With r²SCAN+D3(BJ), we obtain for CuZnSe₂ (space group R3m) a near-Fermi-level density of states (DOS, window half-width ≈ 0.2 eV) of 0.511 states/eV per atom and an avg. Fermi velocity v_F of 4.276 10⁵ m/s.
With DFT (PBE), we obtain for W₂TiVO₈ (space group Immm) (remark: not the ground state) a cell length a of 5.761 Å, a lattice constant b of 6.646 Å and a length of lattice vector c of 6.859 Å.
With DFT (PBE), we obtain for Li₂ZnCdP₂ (space group P4̄m2) a bulk modulus B of 58 GPa.
Calculations on the (010) surface of Sc3In2GaN6 (space group C2/m) (4.8 Å film) with DFT (PBEsol) yield a mean nearest-neighbor separation of 2.132 Å, a z_max − z_min of the slab's atomic positions of 3.201 Å and a closest atom–atom distance of 2.070 Å.
With DFT (PBE), we obtain for a Li₅Sn₂(0001) slab (space group R3̄m) (19.8 Å film) a near-Fermi-level density of states (DOS, window half-width ≈ 0.2 eV) of 0.365 states/eV per atom.
Calculations on Hg2Zn4Se5Te (space group P3m1) with SevenNet-0+D3(BJ) (machine-learned potential) yield a C44 of 9.96 GPa and a Poisson's ratio (Hill) of 0.400.
With PBE+D3(BJ), we obtain for an ordered Ga₀.₅Al₀.₅N(100) slab (space group Pmn2₁) (6.3 Å film) an E_vac − E_CBM of 3.5 eV.
Calculations on substitutional lithium in a sheet of C (2.08% Li) with r2SCAN meta-GGA (remark: doubtful) yield a work function φ of 4.4 eV.
With DFT (PBE), we obtain for a (001) slab of PtAl (about 10 Å thick) a near-Fermi-level density of states (DOS, window half-width ≈ 0.2 eV) of 0.297 states/eV per atom.
Calculations on a neutral vacant sodium site (site 1 of 3) in Na₃GdBr₆ (space group R3) (30-atom cell, from the pure elements) with DFT (PBE) yield a defect formation energy of 4.3 eV.
With GFN1-xTB (tight binding), we obtain for neutral silicon on the germanium site in GeSi₄C (space group P3m1) (24-atom cell) a near-Fermi-level density of states (DOS, window half-width ≈ 0.4 eV) of 0.091 states/eV per atom.
Calculations on TiNbN₂ (space group P6̄m2) with MACE-MPA-0 (machine-learned potential) yield a modulus of rigidity (Hill average) of 139.4 GPa, an E_VRH of 366.1 GPa, a C11 of 590.6 GPa, a C12 of 193.8 GPa, a C13 of 167.9 GPa and a C33 of 693.7 GPa.
Calculations on the (10-10) surface of AuAg (space group R-3m) (6.8 Å film) with MACE-MPA-0 (machine-learned potential) yield an E_surf of 0.8 J m-2.
Calculations on a neutral vacant indium site (site 1 of 2) in In₂AlP₃ (space group P3m1) (24-atom cell, from the pure elements) with DFT (PBE) (remark: doubtful) yield a defect formation energy of 4.0 eV.
Calculations on the (11-20) surface of rhombohedral Bi (space group R-3m) (11.4 Å film) with MACE-MPA-0 (machine-learned potential) yield an E_surf of 0.3 J m-2. Experimentally, Bi (phase not stated) has a mean surface energy of 0.521 J/m² (512 K, in vacuum or argon).
With DFT (PBEsol), we obtain for rutile SnO₂ a cell length a of 4.762 Å and a length of lattice vector c of 3.206 Å. As measured, it has a = 4.737, c = 3.186 Å (rutile, low temperature).
With BLYP, we obtain for Ba2BiTaO6 (space group I4/m) a calculated largest E_g near the Fermi energy of 2.812 eV and a calculated E_LUMO − E_HOMO of 2.812 eV. When Ba2BiTaO6 (R-3) is measured, the band gap is 3.2 eV (film, 40 nm, optical absorption).
With PW91, we obtain for a neutral Te-on-S antisite in a sheet of Ga6Te3SeS2 (36-atom cell) (remark: doubtful) an ionization potential (IP) of 5.2 eV.
Calculations on N substituting for O (site 5 of 6) in La3YO6 (space group Cm) (8.33% N) with DFT (PBEsol) yield a net spin magnetization integrated over the cell of 1 μ_B.
With DFT (PBE), we obtain for the (010) surface of TiSiO4 (space group Cmmm) (9.4 Å film) (remark: doubtful: it includes the strain energy of another functional's geometry) an E_surf of 1.1 J m-2.
Calculations on a (001)-oriented surface of rutile (TiO₂) (7.4 Å film) with DFT (PBEsol) yield an ionization potential (IP) of 5.7 eV. As measured, the (001) surface of TiO2 (P42/mnm) has an ionisation energy of 7.36 eV (single crystal, (001) face, photoelectron spectroscopy).
With DFT (PBE), we obtain for a neutral Li interstitial in CdZn5S6 (space group P3m1) (36-atom cell) a calculated largest E_g near the Fermi energy of 1.263 eV and a calculated E_LUMO − E_HOMO of 0.000 eV.
With r2SCAN meta-GGA, we obtain for BaPbSr₂Ti₄O₁₂ (space group P4/mmm) (remark: doubtful: the cell and its end members may not have kept one structure) an alloy formation enthalpy from the P4/mmm parent compounds BaSrTi₂O₆ and PbSrTi₂O₆ of 0.241 meV atom⁻¹.
With DFT (PBEsol), we obtain for a neutral vacant titanium site in TiN (32-atom cell) a near-Fermi-level density of states (DOS, window half-width ≈ 0.4 eV) of 0.398 states/eV per atom.
With DFT (PBE), we obtain for wurtzite BP (remark: doubtful) a static dielectric constant ε_0 of 9. Measurements on BP (zincblende, F-43m) find a static permittivity of 11 (300 K).
With PBE+D3(BJ), we obtain for zinc replacing indium in ordered In₀.₅Ga₀.₅Se (space group P6̄m2) (1 in 8) a cell length a of 3.891 Å, a length of lattice vector c of 16.06 Å, an average of the 4 shortest interatomic distances from the doping site of 2.497 Å and a per-atom volume change ΔV/V_0 of -2.420 %.
Calculations on In3Al2GaP5As (space group P1) with WC (remark: doubtful: it includes the strain energy of another functional's geometry) yield an alloy formation enthalpy from the Cm parent compounds In₃Ga₃P₅As and In₃Al₃P₅As of 0.969 meV atom⁻¹.
Calculations on a 4H-Ge(0001) slab (space group P6₃/mmc) (20.0 Å film, hydrogen-capped) with r2SCAN meta-GGA (remark: doubtful: it includes the strain energy of another functional's geometry) yield a surface energy γ relative to the bulk crystal and gas-phase H₂ of 0.264 J m-2.
With DFT (PBE), we obtain for a neutral Sn vacancy (site 1 of 4) in Pb2Sn4S3Se3 (space group Pm) (24-atom cell) a mean outward NN displacement Δr around the defect of 0.087 Å and a maximum displacement of a host atom from its unrelaxed position of 0.304 Å.
Calculations on the (11-20) surface of α-GeTe (space group R3m) (8.5 Å film) with DFT (PBE) yield a mean nearest-neighbor separation of 2.809 Å, a z_max − z_min of the slab's atomic positions of 6.536 Å and a closest atom–atom distance of 2.806 Å.
Calculations on a neutral W interstitial in WO3 (space group Pm-3m) (32-atom cell) with WC (remark: doubtful: the moment doesn't fit the electron count, so bands are partly filled on this k-mesh) yield a net spin magnetization integrated over the cell of 3.037 μ_B and a maximum atom-resolved spin moment of 2.239 μ_B.
Calculations on In3AsSb2 (space group P3m1) with SevenNet-l3i5 (machine-learned potential) yield a ΔE_f of -0.1 eV atom⁻¹.